According to r²SCANh, spinel silver orthomolybdate has an optical permittivity ε_opt of 4.39.
According to RPBE, rock-salt LiBr [Fm-3m] (remark: without LO-TO splitting) has an ω_max(Γ) of 105 1/cm. When LiBr (Fm-3m) is measured, the highest zone-centre phonon is 171 cm⁻¹ (film, 295 K, far-infrared transmission minimum).
According to BEEF-vdW, α-strontium metasilicate [C2/c, no. 15] has a cell length a of 12.511 Å, a unit-cell parameter b of 7.250 Å, a lattice parameter c of 11.037 Å and an angle β between lattice vectors a and c of 111.59 degrees. Measurements on SrSiO3 (C2/c) find a = 12.305, b = 7.129, c = 10.861 Å (single crystal, single-crystal diffraction, on the paper's own axes).
According to r²SCANh, Na₂SrGeS₄ [R3c, no. 161] (structure from r2SCAN relaxation) has a calculated smallest direct band-gap energy Eg,dir of 3.82 eV. Experiment gives it a band gap of 3.8 eV (powder, optical absorption edge).
At the G0W0 from PBE level, ilmenite sodium metabismuthate (structure from r2SCAN relaxation) shows a calculated smallest direct band-gap energy Eg,dir of 2.93 eV.
According to HSE06+D3, Hg2SO4 [P2/c] has a formation enthalpy of -1.02 eV atom⁻¹. Experiment gives it a formation enthalpy of -741.99 kJ/mol, or -1.0986 eV/atom (298 K).
According to PBEsol, Be₂(BO₃)(OH) [Pbca, no. 61] has a calculated smallest direct band-gap energy Eg,dir of 5.88 eV.
At the vdW-DF2 level, CeOs₄P₁₂ [Im3̄, no. 204] shows a Ce spin moment of 0.10 Bohr magnetons.
At the HSE06+D3 level, Cu3SbSe4 [I-42m] shows a bulk elastic modulus of 71 GPa.
At the PBE level, caesium silver bismuth bromide [Fm3̄m, no. 225] shows a calculated smallest direct band-gap energy Eg,dir of 2.29 eV. When Cs2AgBiBr6 (Fm-3m) is measured, the smallest direct gap is 2.5 eV (film, optical absorption).
At the r2SCAN level, niobium triselenide [P2₁/m, no. 11] shows a formation enthalpy of -0.78 eV atom⁻¹.
At the r2SCAN level, B20 iron monosilicide shows an average volume per atom of 10.6 Å^3/atom.
According to r²SCANh, tetragonal zinc(II) fluoride (remark: the highest polar mode's) has a TO(Γ) frequency of 392 1/cm.
According to RPBE, cerium dialuminide [Fd3̄m, no. 227] has a bulk elastic modulus of 68 GPa. In the lab, it shows a bulk modulus of 69 GPa.
At the rev-vdW-DF2 level, Pr₂Te₄O₁₁ [C2/c, no. 15] shows a cell length a of 12.737 Å, a unit-cell parameter b of 5.257 Å, a lattice parameter c of 16.381 Å and an angle β between lattice vectors a and c of 106.29 degrees.
At the HSE06 level, zinc telluride shows a C33 of 68.6 GPa, a C44 of 32.1 GPa and a C66 of 32.1 GPa. When it is measured, the C44 is 31.2 GPa (300 K).
At the PBE+D3 level, H-phase Ti₂CS shows a longitudinal sound velocity of 9.01 km/s, a vT of 5.52 km/s and a Debye temperature θD of 789 K. Experimentally, it has a longitudinal speed of sound of 8180 m/s (polycrystal), a transverse speed of sound of 5200 m/s (polycrystal) and a Debye temperature of 745 K (hexagonal 211 MAX phase, ceramic, 300 K, from elastic constants, ultrasonic time-of-flight).
According to optB88-vdW, tetragonal CsAuCl3 perovskite [I4/mmm] has a cell length a of 7.412 Å and a lattice parameter c of 10.885 Å. Experimentally, it has a = 7.495, c = 10.88 Å (tetragonal distorted perovskite, powder X-ray diffraction).
At the PBE level, ZrGeO4 [I41/a] shows a C33 of 276 GPa, a C44 of 65.0 GPa and a C66 of 92.4 GPa.
At the r2SCAN level, cubanite (CuFe2S3) [Pnma] shows a formation enthalpy of -0.56 eV atom⁻¹.
At the r2SCAN level, Bi2MnTe4 [R-3m] shows an average volume per atom of 33.2 Å^3/atom. Experiment gives it a volume of 31.69 Å³/atom (diffraction).
At the vdW-DF2 level, thallium selenide iodide [P4/mnc, no. 128] shows a formation enthalpy of -0.69 eV atom⁻¹. In the lab, it shows a formation enthalpy of -609.7 kJ/mol (298 K, EMF).
At the PBE+D3 level, perovskite potassium trifluorocobaltate(II) shows a static dielectric constant of 8.6. Experimentally, KCoF3 (Pm-3m) has a static permittivity of 7.04 (capacitance at 100 kHz).
According to SCAN, C15 ZrMo₂ has an average volume per atom of 18.1 Å^3/atom. As measured, ZrMo2 (Fd-3m) has a volume of 18.36 Å³/atom (diffraction).
At the PBEsol level, tetragonal dimolybdenum nitride shows a C33 of 416 GPa, a C44 of 59.3 GPa and a C66 of 158 GPa.
According to r²SCAN, Reuss's bound at 300 K, diamond-cubic Ge [Fd-3m] has a bulk elastic modulus of 69 GPa. As measured, it has a bulk modulus of 75 GPa (diamond, 300 K).
At the r²SCAN+D4 level, NaInO2 [R-3m] shows a cell length a of 3.234 Å and a lattice parameter c of 16.242 Å. In experiments on it, a = 3.235 Å (rhombohedral delafossite, hexagonal setting).
According to LDA, orthorhombic Ruddlesden–Popper La-4310 [Cmce, no. 64] has a cell length a of 5.313 Å, a unit-cell parameter b of 27.234 Å and a lattice parameter c of 5.324 Å. When it is measured, a = 5.413, b = 27.96, c = 5.462 Å (diffraction, on the paper's own axes).
According to vdW-DF-cx, dimagnesium plumbide [Fm3̄m, no. 225] has an average volume per atom of 26.9 Å^3/atom. Measurements on it find a volume of 26.38 Å³/atom (293 K, diffraction).
At the HSEsol level, titanite (calcium titanosilicate) [C2/c, no. 15] shows an average volume per atom of 11.2 Å^3/atom. Experiment gives CaTiSiO5 (C2/c) a volume of 12.44 Å³/atom (diffraction).
At the PBEsol level, rutile nickelous fluoride shows a bulk elastic modulus of 125 GPa. In the lab, NiF2 (P42/mnm) shows a bulk modulus of 119 GPa.
According to PBE0, ZnSeO3 [Pbca] has a calculated smallest direct band-gap energy Eg,dir of 6.52 eV.